{"compound": "W3HfSe4Te4", "space_group": "Pmm2", "method": "LDA", "theoretical band gap [eV]": 0.00}
{"compound": "HgCN2", "space_group": "P2_1/c", "system": "+1.5% biaxial strain in the (010) plane", "method": "CAM-B3LYP", "theoretical band gap [eV]": 6.37}
{"compound": "Pd2GeSi", "space_group": "Pmc21", "system": "on the lattice of Ni2GeSi", "method": "HSE06", "theoretical band gap [eV]": 0.00}
{"compound": "In2Br4ICl", "space_group": "Cm", "method": "DD-r2SCANH", "theoretical band gap [eV]": 4.61}
{"compound": "Lu2AgC", "space_group": "R-3m", "method": "HSE06", "theoretical band gap [eV]": 0.00}
{"compound": "rutile VO2", "space_group": "P4_2/mnm", "system": "at 2.5 GPa", "method": "PBEsol+DMFT", "theoretical band gap [eV]": 0.00, "lab value": "VO2 (monoclinic) at ambient pressure: band gap = 0.6 eV (semiconducting phase, approximate value)"}
{"compound": "Mg2LaHgP3", "space_group": "P6_3/mmc", "method": "CAM-B3LYP", "theoretical band gap [eV]": 2.94}
{"compound": "Y2ZnFe3", "space_group": "R-3m", "method": "HISS", "theoretical band gap [eV]": 0.00}
{"compound": "Mo2SiGe", "space_group": "P2/m", "method": "WC", "theoretical band gap [eV]": 0.00}
{"compound": "KB3S5", "space_group": "P1", "method": "evGW0@r2SCAN", "theoretical band gap [eV]": 4.66}
{"compound": "α-cristobalite GeO2", "system": "-1.5% biaxial strain in the (100) plane", "method": "rev-vdW-DF2", "theoretical band gap [eV]": 3.08, "lab value": "unstrained GeO2 (rutile, P42/mnm): band gap = 4.68 eV (10 K, optical absorption)"}
{"compound": "Ni5Cu", "space_group": "P4/mmm", "method": "HSE06", "theoretical band gap [eV]": 0.00}
{"compound": "ordered Cs1.5Rb0.5AuP", "space_group": "Pm", "method": "r2SCAN+D4+SOC", "theoretical band gap [eV]": 0.86}
{"compound": "AlSb", "system": "-3% uniaxial strain along [111]", "method": "PBEsol", "theoretical band gap [eV]": 0.79, "lab value": "unstrained AlSb (F-43m): band gap = 1.58 eV (indirect)"}
{"compound": "NaGeAs", "space_group": "R3m", "method": "r2SCAN", "theoretical band gap [eV]": 0.57}
{"compound": "orthorhombic perovskite LaYO3", "system": "at 3 GPa", "method": "B3LYP", "theoretical band gap [eV]": 6.65}
{"compound": "Zr2PtS6", "space_group": "P-3m1", "system": "+2% uniaxial strain along [1-100]", "method": "MN15", "theoretical band gap [eV]": 2.83}
{"compound": "C40 VSi2", "space_group": "P6222", "system": "-1% biaxial strain in the (11-20) plane", "method": "HSE06", "theoretical band gap [eV]": 0.00, "lab value": "unstrained VSi2 (P6222): band gap = 0 eV (a metal, no gap)"}
{"compound": "Cu2ZnHfS4", "space_group": "I-42m", "system": "-0.8% biaxial strain in the (001) plane", "method": "mTASK", "theoretical band gap [eV]": 1.90}
{"compound": "Y2S3", "space_group": "P-3m1", "method": "HSE06", "theoretical band gap [eV]": 2.64, "lab value": "Y2S3 (monoclinic, P21/m): band gap = 2.58 eV"}
{"compound": "RbRhS2", "space_group": "R-3m", "system": "on the lattice of KRhS2", "method": "r2SCAN", "theoretical band gap [eV]": 1.31}
{"compound": "Ti4Zr4Bi3Sb", "space_group": "Amm2", "method": "r2SCAN", "theoretical band gap [eV]": 0.00}
{"compound": "Cs2Li2OIBr", "space_group": "I4mm", "method": "DSH", "theoretical band gap [eV]": 4.72}
{"compound": "Ag2SrSnCl6", "space_group": "R3", "method": "LDA", "theoretical band gap [eV]": 2.57}